DFT results

compound & space group & system & functional & remark & result & lab value \\
\hline
InSc3O6 & R3, no. 146 & - & PBEsol & - & conduction-band effective mass 0.58 m₀ & - \\
fluorite-type PtAl2 & Fm-3m & - & r²SCAN & - & electronic density of states near the Fermi level (within about 0.2 eV) 0.378 states/eV per atom; average vF 10.37 10⁵ m/s & - \\
CrSbS3 (chromium antimony trisulfide) & P3m1, no. 156 & - & LDA & - & electronic density of states near the Fermi level (within about 0.2 eV) 0.465 states/eV per atom; spin polarization near the Fermi level 77.77 %; largest local magnetic moment (spin contribution) 2.639 μ_B & CrSbS3 (Pnma): ordered moment = 2.37 μB (for Cr, neutron powder diffraction) \\
(100)-oriented CoNi2Si6 surface & Immm, no. 71 & 5.7 Å thick & LDA & doubtful: it includes the strain energy of another functional's geometry & surface energy γ 1.90 J/m2 & - \\
ordered Sb2S1.5Te1.5 & Cm, no. 8 & 2D sheet, layer count 1 & PBE+D3 & doubtful & EA 4.87 eV & - \\
Sn3S5Se & P3m1 & Cl substituting for S (site 3 of 5), 20% Cl & PBE+D3(BJ) & - & a-axis lattice constant 3.734 angstrom; c-axis lattice parameter 17.77 angstrom; mean dopant–neighbour distance over the 3 closest atoms 2.831 angstrom; ΔV/V (per-atom volumes) 3.588 % & - \\
CaMgH4 & P21/m & (100) surface, 17.3 Å film & PBE+D4 & doubtful: it includes the strain energy of another functional's geometry & surface energy γ 0.77 J/m2 & - \\
Hf4AgZnGa6 & C2/m, no. 12 & - & PBE & - & mean atomic volume 17.4 Å3/atom & - \\
ordered Mg0.5Zn0.5O & Cm, no. 8 & neutral vacancy on the Zn sublattice (VZn), referenced to the elemental phases, 32 atoms per supercell, biaxial ε∥ = +3% in (11-20) & PBEsol & - & defect formation enthalpy ΔHf 5.69 eV & - \\
TlAg2I3 & Cmcm & Te substituting for I (2-fold site), 1 in 12 & PW91 & doubtful: it includes the strain energy of another functional's geometry & substitution energy E_sub 1.72 eV & - \\
Sb2Se2Te & R3m, no. 160 & neutral antisite Sb on the Se sublattice (SbSe) (6-fold site), biaxial ε∥ = +3% on (0001), 35 atoms/cell & PBE+D3 & - & calculated maximum gap around the Fermi energy 0.241 eV; calculated ε(lowest unoccupied) − ε(highest occupied) 0.000 eV & - \\
(11-20)-oriented Be2Co4GaGe surface & R-3m, no. 166 & 3.8 Å thick & PBE & - & workfunction 4.43 eV & - \\